Compound; Symmetry; Case; Functional; Remark; Result; experimental value
ScSi; Pnma; on the lattice of TiSi; DFT-r2SCAN; -; calculated band gap 0.00 eV; unstrained ScSi (Cmcm): band gap = 0 eV (metallic, no gap)
AlGa₂Mn₃; Cmmm, No. 65; -; DFT (LDA); -; net magnetic moment μ 1.20 Bohr magnetons per atom; -
hcp Pd; -; -; DFT-PBEsol; -; V/N 14.7 Å^3/atom; Pd (Fm-3m): volume = 14.71 Å³/atom (diffraction)
GaAl3As3Sb; Pmm2; -; DFT-HSE06; -; calculated minimum vertical band gap 1.579 eV; -
Cu₃Ni; Cmmm, No. 65; -; DFT (LDA); doubtful: it includes the strain energy of another functional's geometry; ΔE relative to I4/mmm -4.65 meV per atom; -
ZnCN2; R-3m; -; r2SCAN+rVV10; doubtful; electron effective mass 0.68 m0; -
AlB₂InP₂Sb₂; Pmm2, No. 25; -; DFT-PBEsol; -; B0 80 GPa; -
AlMn; Pm3̄m, No. 221; (110)-plane biaxial strain: +0.8%; optPBE-vdW; -; net magnetic moment μ 0.93 Bohr magnetons per atom; -
BeCd₂Mg₂Se₅; Imm2, No. 44; -; vdW-DF3-opt2; -; calculated band gap 1.29 eV; -
HfO₇Si₂V; C2, No. 5; -; LDA+U; -; largest on-site spin moment 2.724 μ_B; -
Na2MgZrSe4; P2/m; +1% biaxial strain in the (010) plane, other dimensions held; HSE12; -; calculated band gap 1.77 eV; -
Hf4RhGa; P4/mmm; -; DFT-PBEsol; -; V/N 18.7 Å^3/atom; -
CaCuScTe₃; Cmcm, No. 63; -; DFT (LDA); -; E_f -1.10 eV/atom; -
CoFeSn₄; I422, No. 97; -; BEEF-vdW; doubtful; enthalpy of mixing ΔH_mix from the I4/mcm end members FeSn₂ and CoSn₂ 22.45 meV per atom; -
CaFS; C2/m, No. 12; -; DFT-PBEsol; doubtful: it relaxed to a cell whose proportions differ from the given one's by over 8%; B0 65 GPa; -
MoNb₂Zn; P4/mmm, No. 123; -; DFT-HSE06; -; E_f -0.09 eV/atom; -
α-O₃W; P4/ncc, No. 130; -; B3PW91; -; calculated band gap 2.37 eV; O3W (phase not stated): band gap = 2.8 eV (indirect, approximate)
Ga₄O₈Si; C2/m, No. 12; (001)-plane biaxial strain: +3%; DFT-PBEsol; -; "strain energy Es 19.21 meV per atom; average of the two in-plane principal stresses (tension taken as positive) 9.565 GPa"; -
CaGaInS₄; P4/nbm, No. 125; -; r2SCAN+rVV10; -; V/N 22.8 Å^3/atom; -
NbO₄Y; P2/c, No. 13; -; DFT-r2SCAN; -; V/N 12.2 Å^3/atom; NbO4Y (C2/c): volume = 12.22 Å³/atom (diffraction)
GeS₂Sn; Pm, No. 6; -; mBEEF; doubtful: it includes the strain energy of another functional's geometry; E_f -0.27 eV/atom; -
Ge₃SiSn₄; Cm, No. 8; -; GFN1-xTB (tight binding); without LO-TO splitting; top zone-centre optical mode 370 cm-1; -
BeGeOs; I4mm, No. 107; -; N12; -; calculated minimum vertical band gap 1.314 eV; -
NbPt₂; I4/mmm, No. 139; -; PET-MAD-S 1.6 (machine-learned potential); -; minimum optical phonon frequency ω_min at the Γ point (imaginary modes negative) 109.4 cm-1; -
Hf₅Pt₃; P4̄m2, No. 115; at the lattice parameters of Ti₅Pt₃; DFT-r2SCAN; -; calculated band gap 0.00 eV; -
AgPd₂Pt₅; Amm2, No. 38; -; EAM (force field); -; V/N 15.1 Å^3/atom; -
AsCo₂S₂Sb; P2₁, No. 4; uniaxial [001] strain of +3%; rev-vdW-DF2; -; "strain energy Es 11.12 meV per atom; σ_uniaxial (tensile > 0) 7.584 GPa"; -
Al₂AuNb; P4/mmm, No. 123; -; rev-vdW-DF2; -; "density of states N(E) averaged over approximately EF ± 0.2 eV 0.380 states/eV per atom; avg. Fermi velocity vF 4.920 10⁵ m/s"; -
Ga₃InS₄Te₂; P1, No. 1; -; DD-RSH-CAM; -; calculated band gap 2.81 eV; -
BiKO₆Ti₂; P4mm, No. 99; -; DFT-HSE06; -; calculated band gap 3.75 eV; K0.5Bi0.5TiO3 (alloy, P4mm): optical gap = 3.01 eV (ceramic, direct, (αhν)^2 plot, UV-visible Tauc plot)
AuCNO; R3̄, No. 148; P = 4 GPa; DFT-r2SCAN; -; V/N 15.6 Å^3/atom; -
Ba₂Cl₂MgS₂; I4/mmm, No. 139; -; DFT-r2SCAN; doubtful; electron effective mass 0.96 m0; -